Calculations on Cu2GaAlO4 (space group P-3m1) with revPBE+D3(BJ) yield a theoretical minimum direct energy gap of 2.268 eV.
With PBE, we obtain for ordered Sc0.6In0.2Al0.2N (space group Imm2) (+0.75% biaxial strain parallel to (001)) a theoretical minimum direct energy gap of 1.248 eV.
With HSE06@PBE, we obtain for ordered Ge0.5Si0.5O2 (space group C2) a theoretical minimum direct energy gap of 6.228 eV.
With HSE06@PBE, we obtain for tetragonal LiH2N (4 GPa) a theoretical minimum direct energy gap of 5.502 eV.
With HSE06+D3(BJ)-ATM, we obtain for ordered Zn0.25Cd0.75O (space group P-43m) a theoretical minimum direct energy gap of 1.207 eV. Experimentally, Zn0.25Cd0.75O (alloy, Fm-3m) has an optical gap of 2.8 eV.
With HSE06, we obtain for ordered Ba0.5Sr0.5TiO3 (space group Cm) (+1% biaxial strain parallel to (001)) a theoretical minimum direct energy gap of 3.935 eV. Measurements on Ba0.5Sr0.5TiO3 (alloy, Pm-3m) find a smallest direct gap of 3.96 eV (film, optical transmittance).
Calculations on YGaN2 (space group Pmc2_1) with GW (G0W0@PBE) yield a theoretical minimum direct energy gap of 1.914 eV.
With PBEsol, we obtain for InGaO3 (space group R3c) a theoretical minimum direct energy gap of 1.470 eV. When InGaO3 (β-Ga2O3 type, C2/m) is measured, the band gap is 3.3 eV (approximate).
Calculations on Pb3S2Se (space group P-3m1) (+0.75% uniaxial strain along [11-20]) with HSE06@PBE yield a theoretical minimum direct energy gap of 0.592 eV.
With PBEsol+D3(BJ), we obtain for AlBN2 (space group P3m1) (-1% uniaxial strain parallel to [11-20]) a theoretical minimum direct energy gap of 5.088 eV.
Calculations on TlGaSeTe (space group C2) (+2.25% shear strain between [100] and [010]) with GLLB-SC yield a theoretical minimum direct energy gap of 0.779 eV.
Calculations on ordered In0.25Ga0.75P (space group P-4m2) with RPBE yield a theoretical minimum direct energy gap of 1.548 eV.
With HSE06@PBE, we obtain for Rb2CaHfSe4 (space group C2/m) (+1.2% uniaxial strain parallel to [100]) a theoretical minimum direct energy gap of 1.989 eV.
With HSE06, we obtain for Cd2ZnS2Se (space group I-4m2) a theoretical minimum direct energy gap of 2.117 eV.
With HSE06@PBE, we obtain for HfCl4 (space group P2/c) (-1% uniaxial strain parallel to [100]) a theoretical minimum direct energy gap of 5.502 eV.
With PBEsol, we obtain for ZnN4H8Br2 (space group C2/m) (-1% biaxial strain parallel to (001)) a theoretical minimum direct energy gap of 4.370 eV.